Computed values

PBEsol+SOC predicts that CrSbF6 [R-3, rhombohedral] ([1-100]–[0001] shear strain: +4.5%) has a net moment of 0.37 μB per atom.
B3LYP gives BeCd3Te3S [Cm, monoclinic] (in the BeZn3Te3S lattice) a calculated smallest direct gap of 2.554 eV.
TASK predicts that InGaAlP3 [Pmm2, orthorhombic] has a hole mass (harmonic mean over directions) of 0.332 m_e.
BLYP gives SrZrP2O8 [P-3, trigonal] a mean electron mass of 0.89 electron masses.
PBEsol predicts that Ti2SnO6 [P-31m] has an elastic Debye temperature of 686.0 K.
r2SCAN gives ordered In0.5Al0.5P0.5Sb0.5 [Pmm2, orthorhombic] a lowest optical phonon at the zone centre (negative if imaginary) of 35.93 cm⁻¹.
PBEsol+D4 gives KIBr2 [R-3m, rhombohedral] an elastic constant C13 of 7.90 GPa, an elastic constant C33 of 20.55 GPa, an elastic constant C44 of 7.57 GPa, a Poisson's ratio (Hill average) of 0.381, a longitudinal speed of sound in a polycrystal of 2.097 km/s and a transverse speed of sound in a polycrystal of 0.919 km/s.
r2SCAN predicts that K2ZnGeO4 [I-4, tetragonal] has an energy of formation of -1.88 eV per atom.
PBEsol+DMFT gives GeCu2O4 [C2/c, monoclinic] ([100] axis strained uniaxially by -1.2%) a largest lasting moment of a d shell in the paramagnet of 0.852 μB and a largest instantaneous moment of a d shell of 0.938 μB.
r2SCAN gives Cs2GaF5 [P4/mmm, tetragonal] a static permittivity of 5.8.
r2SCAN gives Cd3STe2 [Cmc2_1, orthorhombic] a volume of 31.6 Å³ per atom.
HSE06 predicts that Nb4CN3 [Fmm2, orthorhombic] has a volume of 10.8 Å³ per atom.
HSE06 predicts that cadmoselite (CdSe) has a lattice constant a of 4.348 Å, a lattice constant c of 7.088 Å, a density of 5.478 g/cm³, a mean distance to the nearest neighbour of 2.659 Å, a shortest distance from Cd to its first shell of neighbours of 2.659 Å and a longest distance from Cd to its first shell of neighbours of 2.665 Å. As measured, it has a = 4.3, c = 7.007 Å (wurtzite) and a density of 5.68 g/cm³ (hexagonal, single crystal, 293 K).
LDA gives NbGa [Cmcm, orthorhombic] a density of states within about 0.2 eV of the Fermi level of 0.265 states/eV per atom and a mean Fermi velocity of 4.315 10⁵ m/s.
MN15-L gives FrOsF6 [R-3m] (+2% biaxial strain in the (10-10) plane) a net moment of 0.38 μB per atom.
PBEsol predicts that ordered Sn0.4Ge0.6S0.4Se0.6 [R3m, rhombohedral] ([0001] axis strained uniaxially by -2.25%) (remark: doubtful: it relaxed to a cell whose proportions differ from the given one's by over 8%; without LO-TO splitting) has a top optical phonon of 238 cm⁻¹.
evGW0@r²SCAN predicts that KAsO3 [R-3, rhombohedral] has a calculated smallest direct gap of 6.445 eV.
HSE06 gives Ag2HgSnS3Te [Cm, monoclinic] a calculated smallest direct gap of 0.674 eV.
HSE06 predicts that ordered KCuSe0.25S0.75 [Imm2, orthorhombic] (-2.4% biaxial strain parallel to (010)) has a longest distance from Cu to its first shell of neighbours of 2.365 Å and a strain normal to the (010) plane of 1.275 %.
SevenNet-0 (machine-learned potential) predicts that hR24-WB3 [R-3m, rhombohedral] has a shear modulus (Hill average) of 117.1 GPa, a Young's modulus (Hill average) of 309.2 GPa, an elastic constant C11 of 493.4 GPa, an elastic constant C12 of 240.9 GPa, an elastic constant C13 of 197.8 GPa and an elastic constant C33 of 364.9 GPa.
r²SCAN+D3(BJ)-ATM gives Cu2GaAlOSe3 [P1] an energy of formation of -0.84 eV per atom.
HSE06 gives Sb2Ti4O11 [C2/m, monoclinic] a calculated band gap of 3.15 eV.
r2SCAN predicts that BaIn2O4 [I4_1/amd, tetragonal] has a volume of 16.1 Å³ per atom. When BaIn2O4 (P21/c) is measured, the volume is 14.68 Å³/atom (diffraction).
MACE-MPA-0 (machine-learned potential) gives ZnSc2In [Pmmm, orthorhombic] a bulk modulus of 62 GPa.
HSE06 gives Ba3SrTaNbS9 [P3m1] a volume of 27.3 Å³ per atom.
TASK predicts that ordered Mg0.25Hg0.25Zn0.5S [R3m, rhombohedral] has a calculated smallest direct gap of 2.137 eV.
PBEsol gives Cd3Hg3Se5Te [P3m1, trigonal] (-1.5% biaxial strain parallel to (10-10)) a calculated band gap of 0.00 eV.
PBEsol gives ordered Rb0.5Na0.5Br [R-3m, rhombohedral] an elastic constant C13 of 13.28 GPa, an elastic constant C33 of 28.15 GPa, an elastic constant C44 of 12.70 GPa, a Poisson's ratio (Hill average) of 0.286, a longitudinal speed of sound in a polycrystal of 2.882 km/s and a transverse speed of sound in a polycrystal of 1.578 km/s.
PBEsol gives B5N3Sb2 [Imm2, orthorhombic] a volume of 10.6 Å³ per atom.
r2SCAN predicts that SrP [C2/m] has a density of states within about 0.4 eV of the Fermi level of 0.596 states/eV per atom and a highest zone-centre vibration of the computed cell of 524.6 cm⁻¹.
PBEsol+SOC gives MnFe3 [P6_3/mmc, hexagonal] a net moment of 2.85 μB per atom.
HISS+SOC gives ordered TaSi0.5Ge1.5 [Cm, monoclinic] a calculated band gap of 0.00 eV. Experimentally, TaSi0.5Ge1.5 (alloy) has a band gap of 0 eV (metallic, no gap).